When the (100) surface of Ag8In (I4/mmm) (8.7 Å film) is calculated with r2SCAN, the E$_{surf}$ is 1.02 J m-2.
When the (110) surface of Sc5CoNi4 (P4/mmm) (6.6 Å film) is calculated with r2SCAN, the DOS within ~0.2 eV of E$_{F}$ is 0.721 states/eV per atom, the spin polarisation near the Fermi level is -2.42 % and the maximum spin magnetic moment on a single atom is 1.249 μ_B.
When Mn$_{3}$Ir (Pm-3m) is calculated with MACE-MPA-0 (machine-learned potential), the volume per atom is 12.3 Å³ per atom.
When Li$_{3}$Zn$_{5}$Ag$_{6}$ (Amm2) is calculated with PBEsol (remark: doubtful: it relaxed to a cell whose proportions differ from the given one's by over 8%), the formation enthalpy is -0.14 eV per atom.
We ran r2SCAN on Zr$_{4}$CO (P2/m) and found that its DOS within ~0.4 eV of E$_{F}$ is 0.717 states/eV per atom.
We ran PBEsol on neutral Cu in an interstitial position (Cu$_\text{i}$) in ordered Hf$_{0.5}$Zr$_{0.5}$O$_{2}$ (I4$_{1}$md) (24-atom host supercell) and found that its total magnetization of the cell is 0.969 μ_B and its maximum spin magnetic moment on a single atom is 0.107 μ_B.
We ran HSE06 on Cu4CoSnSiS7 (P1) (remark: not the ground state) and found that its hole effective mass (harmonic mean over directions) is 0.508 m₀, its maximum spin magnetic moment on a single atom is 2.554 μ_B and its formation energy referenced to the C2 phases of Cu$_{4}$CoSi$_{2}$S$_{7}$ and Cu$_{4}$CoSn$_{2}$S$_{7}$ is 2.250 meV atom⁻¹.
When a (100) film of LaRhPdSbAs (about 9 Å thick (on the ordered crystal's own axes)) is calculated with PBEsol, the work function Φ is 4.15 eV.
When a neutral Te vacancy (VTe) (site 1 of 3) in PdTa$_{2}$Te$_{6}$ (C2/m) (pure-element reservoirs, 27-atom supercell) is calculated with optB88-vdW (remark: doubtful: it includes the strain energy of another functional's geometry), the ΔE$_{f}$ is 2.34 eV.
We ran HSE06 on Au-site Cd (CdAu) in L11-ordered AuCu (substitution level 1/16) and found that its ΔE$_{sub}$ is -0.18 eV.
When Al-site As (AsAl) in 2H delafossite AgAlO$_{2}$ (substitution level 1/8) is calculated with r2SCAN, the ΔE$_{sub}$ is 7.57 eV.
We ran LDA on Hf$_{3}$AuCu$_{2}$Zn$_{3}$ (P-62m) and found that its DOS within ~0.2 eV of E$_{F}$ is 0.668 states/eV per atom.
We ran MACE-MPA-0 (machine-learned potential) on CsKMnCl$_{4}$Br$_{2}$ (I-4m2) and found that its G$_{VRH}$ is 5.25 GPa, its Hill Young's modulus E$_{H}$ is 13.04 GPa, its highest Γ-point phonon frequency of the simulation cell is 317.9 1/cm, its formation energy referenced to the I4/mmm phases of K$_{2}$MnCl$_{4}$Br$_{2}$ and Cs$_{2}$MnCl$_{4}$Br$_{2}$ is 7.722 meV atom⁻¹, its polycrystalline Poisson's ratio ν (Hill average) is 0.242 and its aggregate compressional wave velocity V$_{P}$ is 2.241 km s⁻¹.
We ran vdW-DF2 on CeCuGe (P6$_{3}$/mmc) and found that its DOS within ~0.4 eV of E$_{F}$ is 2.288 states/eV per atom, its spin polarisation near the Fermi level is 63.54 % and its maximum spin magnetic moment on a single atom is 0.779 μ_B. When it is measured, the ordered moment is 1.11 μB (for Ce, 1.5 K, neutron powder diffraction).
When a slab cut parallel to the (001) plane of TaRh (approximately 11 Å in thickness, {0001}-oriented with respect to the parent hexagonal axes) is calculated with r2SCAN (remark: doubtful: this method may have relaxed the cell to another structure than the given one), the DOS within ~0.2 eV of E$_{F}$ is 0.669 states/eV per atom.
When Se-site S (SSe) (next to 4 La and 1 Se) in LaSe$_{2}$ (C2/m) (substitution level 1/16) is calculated with PBEsol+D3(BJ), the computed largest gap near E$_{F}$ is 1.251 eV and the computed HOMO-LUMO gap is 1.251 eV. Measurements on LaSe2 (P21/c) find a band gap of 1.06 eV (film, optical transmission).